Calculated properties

* ordered Zr₀.₅Hf₀.₅C [#187]: PBEsol volumetric mass density 9.802 g/cm³, average distance from each atom to its closest neighbor 2.312 Å, lattice constant a 3.334 Å, unit cell dimension c 5.170 Å, Hf-site bond length averaged over the 6 nearest neighbours 2.304 Å
* cubic Laves phase Pt₂La: PBEsol volumetric mass density 15.14 g/cm³, average distance from each atom to its closest neighbor 2.895 Å, lattice constant a 7.744 Å, Pt-site bond length averaged over the 6 nearest neighbours 2.738 Å [experiment: a = 7.781 Å (diffraction)]
* WV2 [Fd-3m]: PBEsol volumetric mass density 11.46 g/cm³, average distance from each atom to its closest neighbor 2.587 Å, lattice constant a 6.918 Å, W-site bond length averaged over the 16 nearest neighbours 2.900 Å
* γ-titanium monoaluminide [#123]: PBEsol volumetric mass density 3.939 g/cm³, average distance from each atom to its closest neighbor 2.795 Å, lattice constant a 2.795 Å, unit cell dimension c 4.038 Å, Ti-site bond length averaged over the 12 nearest neighbours 2.816 Å [experiment: TiAl (tetragonal P4/mmm): a = 2.826, c = 4.074 Å (phase in multiphase Dy-doped Ti-Al alloy, XRD Rietveld refinement); TiAl (γ, P4/mmm): density = 3.7 g/cm³]
* Al1 B1 P2 [#160]: PBEsol volumetric mass density 2.615 g/cm³, average distance from each atom to its closest neighbor 2.076 Å, lattice constant a 3.505 Å, unit cell dimension c 17.86 Å, Al-site bond length averaged over the 4 nearest neighbours 2.290 Å
* Al1 Ru1 Ti2 [#225]: PBEsol volumetric mass density 6.244 g/cm³, average distance from each atom to its closest neighbor 2.684 Å, lattice constant a 6.197 Å, Ru-site bond length averaged over the 12 nearest neighbours 2.822 Å
* Cu1 Li3 [#221]: PBEsol volumetric mass density 2.378 g/cm³, average distance from each atom to its closest neighbor 2.751 Å, lattice constant a 3.891 Å, Li-site bond length averaged over the 12 nearest neighbours 2.751 Å
* Mo1 N4 Nb1 Ti2 [#65]: r2SCAN volumetric mass density 7.089 g/cm³, average distance from each atom to its closest neighbor 2.146 Å, lattice constant a 6.062 Å, length of lattice vector b 8.604 Å, unit cell dimension c 3.060 Å, Mo-site bond length averaged over the 6 nearest neighbours 2.161 Å